Simulation summary

We ran Stillinger-Weber (force field) on wurtzite ZnSe and found that its atomic volume is 22.8 A^3/atom. In experiments on it, the volume is 22.39 Å³/atom (diffraction). When NbRuRhAl (P4mm) is calculated with PET-OMat-S (machine-learned potential), the isotropic shear modulus μ (Hill approximation) is 72.29 GPa, the Hill-averaged Young's modulus is 194.1 GPa, the second-order elastic constant C11 is 276.1 GPa, the second-order elastic constant C12 is 152.4 GPa, the second-order elastic constant C13 is 180.8 GPa and the second-order elastic constant C33 is 271.3 GPa. When rutile GeO2 (P42/mnm) (at 12 GPa) is calculated with GGA-PBE, the directional harmonic mean hole mass ⟨1/m_h*⟩⁻¹ is 1.271 mₑ. We ran GGA-PBEsol on Rb₂PtC₂ (P-3m1) and found that its atomic volume is 25.7 A^3/atom. When it is measured, the volume is 26.08 Å³/atom (diffraction).